{"compound": "Sn2Pb3S4Se", "space_group": "Cm, no. 8", "system": "neutral Pb vacancy defect (site 2 of 3), relative to the pure elements, supercell of 30 atoms", "method": "DFT (PBE)", "formation energy [eV]": 1.50}
{"compound": "stannite Cu2CdGeSe4", "space_group": "I-42m", "method": "DFT (PBEsol)", "heat of formation [eV per atom]": -0.32}
{"compound": "ordered Zr0.2Ti0.8N", "space_group": "C2/m, no. 12", "method": "DFT (PBEsol)", "density of electronic states g(E) within roughly 0.4 eV on either side of the Fermi level [states/eV per atom]": 0.407}
{"compound": "ordered PbSe0.5Te0.5(11-20) surface", "space_group": "R-3m, no. 166", "system": "4.5 Å thick", "measured": "bulk PbSe0.5Te0.5 (alloy, Fm-3m): band gap = 0.3 eV (300 K, optical gap)", "method": "DFT-LDA", "calculated E_g (direct) [eV]": 1.200}
{"compound": "Nb6AsP5", "space_group": "C2, no. 5", "system": "Ti at the Nb position (site 4 of 4), dopant: Ti, 8.33%", "method": "DFT (PBE)", "cell parameter a [Å]": 4.758, "lattice parameter b [Å]": 11.49, "lattice parameter c [Å]": 7.498, "avg. dopant–NN distance (6 neighbors) [Å]": 2.542, "volumetric strain based on volume per atom [%]": -0.192}
{"compound": "In4GaAs2Sb3", "space_group": "Cm", "method": "r²SCAN+D3(BJ)-ATM", "remark": "doubtful: it includes the strain energy of another functional's geometry", "heat of formation [eV per atom]": -0.25}
{"compound": "SiC", "space_group": "P63/mmc", "method": "SCAN", "remark": "doubtful", "density of electronic states g(E) within roughly 0.4 eV on either side of the Fermi level [states/eV per atom]": 0.075}
{"compound": "LaAlO3", "space_group": "Imma", "system": "neutral Al vacancy, 40-atom cell", "method": "DFT (PBEsol)", "average outward displacement of the defect's nearest neighbors [Å]": 0.105, "greatest distance moved by any host atom [Å]": 0.154}
{"compound": "cubic perovskite HgCsF3", "method": "HSE06@PBE", "calculated bandgap [eV]": 2.53}
{"compound": "zincblende CdS(110) surface", "system": "10.3 Å thick", "measured": "CdS (phase not stated): ionisation energy = 6.7 eV (single crystal, (110) face, 1x1 surface)", "method": "DFT-LDA", "ionization potential (IP) [eV]": 6.01}
{"compound": "CdPbTe2", "space_group": "R-3m, no. 166", "system": "Al at the Cd position, dopant: Al, 14.3%", "method": "DFT (PBE)", "density of electronic states g(E) within roughly 0.4 eV on either side of the Fermi level [states/eV per atom]": 0.164}
{"compound": "In2GaPAs2", "space_group": "Cm", "system": "(010) surface, 8.3 Å film", "method": "DFT (PBEsol)", "E_vac − E_CBM [eV]": 3.93}
{"compound": "hexagonal InN(11-20) surface", "system": "5.4 Å thick", "method": "DFT (PBE)", "mean distance to the closest neighbouring atom [Å]": 2.109, "slab thickness between the outermost nuclei [Å]": 3.663, "separation of the closest pair of atoms [Å]": 2.081}
{"compound": "Au2S", "space_group": "Pn-3m, no. 224", "system": "Pb at the Au position, 1 of 16 replaced", "method": "DFT (PBEsol)", "calculated energy gap between occupied and unoccupied states [eV]": 0.000}
{"compound": "Ir2Co3Cr3", "space_group": "P-6m2, no. 187", "system": "Mo at the Co position, 1 of 9 replaced", "method": "DFT-LDA", "ΔE_sub [eV]": 0.28}
{"compound": "Zn2TeSe", "space_group": "C2", "method": "PET-OMAD-S+D3(BJ) (machine-learned potential)", "V/N [Å^3/atom]": 24.3}
{"compound": "HfTiSi4", "space_group": "Amm2", "system": "neutral Ti vacancy, 30-atom cell, from the pure elements", "method": "DFT (PBE)", "remark": "doubtful: it includes the strain energy of another functional's geometry", "formation energy [eV]": 2.46}
{"compound": "InBF4", "space_group": "Pnma, no. 62", "system": "neutral F vacancy defect (site 1 of 3), relative to the pure elements, supercell of 24 atoms", "method": "DFT (PBE)", "formation energy [eV]": 5.82}
{"compound": "ordered Al0.75In0.25P0.5Sb0.5", "space_group": "Cm, no. 8", "method": "DFT (PBE)", "heat of formation [eV per atom]": -0.29}
{"compound": "Ga8CoLu2", "space_group": "P4/mmm, no. 123", "system": "Al at the Ga position (site 1 of 3), dopant: Al, 12.5%", "method": "WC", "density of electronic states g(E) within roughly 0.4 eV on either side of the Fermi level [states/eV per atom]": 0.350}
{"compound": "cubic BAs(110) surface", "system": "15.3 Å thick", "method": "PBE+D3", "remark": "doubtful: it includes the strain energy of another functional's geometry", "surface energy [J m⁻²]": 1.74}
{"compound": "Ga4SbAs3", "space_group": "P-43m", "measured": "GaAs0.75Sb0.25 (alloy, F-43m): band gap = 1.08 eV (film, 300 K, photoemission)", "method": "HSE03", "calculated bandgap [eV]": 0.66}
{"compound": "ordered Cs2Sb1.5P1.5", "space_group": "Cm, no. 8", "method": "DFT-LDA", "calculated bandgap [eV]": 0.35}
{"compound": "Al2NiCo", "space_group": "P4/mmm, no. 123", "method": "DFT-LDA", "remark": "doubtful", "ΔE_mix vs. Pm-3m CoAl and Pm-3m NiAl [meV/atom]": 20.08, "G_VRH [GPa]": 76.36, "Hill Young's modulus E_H [GPa]": 202.7, "Poisson's ratio (Hill)": 0.327, "longitudinal sound velocity v_l (polycrystalline) [km s⁻¹]": 6.800, "polycrystalline transverse sound velocity [km s⁻¹]": 3.445}